BaMg2O3 in P-3m1 by DFT-r2SCAN → atomic volume 12.7 Å^3/atom
monoclinic HeW44Mo20 in Cm, #8, spin polarization neglected by DFT-r2SCAN → calculated bandgap 0.00 eV
cubic Co2InSn in Fm-3m, #225 by DFT-r2SCAN → bulk elastic modulus 141 GPa
orthorhombic HfZr2N4 in Pnma, #62, neutral nitrogen vacancy defect (Vac_N), N-rich by DFT-r2SCAN → E_f 1.72 eV
Y3HgTe2 in P-3m1 by r2SCAN+rVV10 → bulk elastic modulus 65 GPa
triclinic PdIn12V3O28 in P1, #1 by DFT-HSE06 → calculated bandgap 1.21 eV
tetragonal Fe2Ir (103) surface in P4/mmm, #123, slab: large by RPBE → RPBE adsorption energy of H -0.52 eV, energy of adsorption of CH3 (GGA-RPBE) 0.61 eV, ΔE_H* − ΔE_CH3* from RPBE -1.14 eV
orthorhombic SrCd3O4 (010) surface in Cmmm, #65 by DFT-r2SCAN → E_surf 0.67 J/m2
Cu4Ag3 in I4/mmm by DFT-r2SCAN → net magnetization 0.00 μB per atom
tetragonal RuCuAl2 in P4/mmm, #123 by DFT-r2SCAN → ρ 6.97 g cm⁻³, E_coh 4.90 eV/atom, D(EF) 0.349 per eV per atom
orthorhombic Ta3WRu (100) surface in Cmcm, #63 by DFT-r2SCAN → E_surf 3.06 J/m2
monoclinic SrZrGe2O7 in C2, #5 by r2SCAN+rVV10 → atomic volume 13.8 Å^3/atom
monoclinic Gd2HgO4 (010) surface in C2/m, #12 by r2SCAN+rVV10 → ionisation energy I at the semilocal level 5.08 eV, electron affinity χ from a semilocal functional 2.41 eV
Sc2InN in P63/mmc by DFT-r2SCAN → bulk elastic modulus 108 GPa
cubic Sc4RhCu3 in Im-3m, #229 by DFT-r2SCAN → enthalpy of formation -0.46 eV/atom
tetragonal Ba3Np2O7 in I4/mmm, #139 by DFT-r2SCAN → ρ 7.55 g cm⁻³, energy relative to the most stable decomposition products 24 meV atom⁻¹, E_coh 6.19 eV/atom
monoclinic Ti6VGa5 in P2/m, #10 by DFT-r2SCAN → enthalpy of formation -0.46 eV/atom
BaSr11Co6Si12O42 in P1 by r2SCAN+U → net magnetization 0.00 μB per atom
Fe7Au in Im-3m, (211) surface by DFT-r2SCAN → E_surf 2.16 J/m2
YCrO3 in Pnma by DFT-r2SCAN → shear modulus of elasticity 106 GPa, Young's modulus of elasticity 271 GPa
rhombohedral Zr6CO in R32, #155 by DFT-r2SCAN → net magnetization 0.00 μB per atom
rhombohedral Ca8In15SbO32 in R-3m, #166 by r2SCANh → calculated Eg (with SOC) 1.70 eV, ρ 5.56 g cm⁻³, energy relative to the most stable decomposition products 50 meV atom⁻¹
monoclinic Hg2Sn3S8 in C2/m, #12 by HSE06+D3 → net magnetization 0.00 μB per atom
orthorhombic BaZnOTe in Cmcm, #63 by DFT-r2SCAN → ρ 6.08 g cm⁻³, energy relative to the most stable decomposition products 92 meV atom⁻¹, E_coh 3.94 eV/atom
tetragonal PrZnSbO (101) surface in P4/nmm, #129 by r2SCAN+rVV10 → E_surf 0.93 J/m2
monoclinic Cu2Ge3O8 in C2/m, #12 by DFT-r2SCAN → calculated bandgap 1.03 eV
Li2BaMg(PO4)2 in P-3 by DFT-HSE06 → net magnetization 0.00 μB per atom
tetragonal Cu8Ga in I4/mmm, #139 by r2SCAN+rVV10 → enthalpy of formation -0.05 eV/atom
gamma-Fe2WO6, neutral oxygen vacancy defect (Vac_O), O-rich by r2SCAN+U → E_f 3.29 eV
triclinic Ba15HfZr4Ti12O48 in P1, #1 by DFT-r2SCAN → maximum on-site magnetic moment 0.42 μ_B, net magnetization 0.00 T, energy by which FM order is favored over the best competing order -8 meV per magnetic atom
cubic TiRhSn (100) surface in F-43m, #216 by DFT-PBEsol → vacuum work function 4.18 eV
scheelite-type ZrGeO4 by r2SCAN, at 300 K with vibrations → mean atomic volume at T = 300 K (r²SCAN, lattice vibrations included) 10.57 Å^3/atom [observed: volume 10.41 Å³/atom (diffraction)]